Simulation summary

Q: What does HSE06 give for Zn2P2Se6 (No. 12)?
A: The computed least direct gap is 2.55 eV and the computed band gap with spin-orbit coupling is 2.17 eV.

Task: estimate the r2SCANh result for barium titanium tantalum oxide (Ba7TiTa16O48) (No. 162).
Answer: energy of formation -3.22 eV/atom

Q: What does r²SCAN give for Fe6Si2B (No. 189)?
A: The net moment is 1.48 μB/atom.

Q: What does r2SCANh give for zinc hafnium titanium oxide (Zn16HfTi7O32) (No. 12)?
A: The net moment is 0.00 μB/atom.

Q: What does r2SCAN+rVV10 give for tungsten aluminum bismuth arsenide (WAl15Bi8As8) (No. 5)?
A: The energy of formation is -0.13 eV/atom.

Task: estimate the DD-r2SCANH with spin-orbit coupling result for Sn(CO3)2 (Pa-3).
Answer: excess of the least direct gap over the band gap by DD-r2SCANH 0.00 eV

Q: What does r²SCAN give for thallium gallium selenide (TlGaSe2) (No. 140)?
A: The energy of formation is -0.68 eV/atom.

Q: What does HSE06 give for YbO (Fm-3m)?
A: The computed band gap is 0.55 eV.
Experimentally, YbO (Fm-3m) has a band gap of 0.25 eV (film, optical absorption).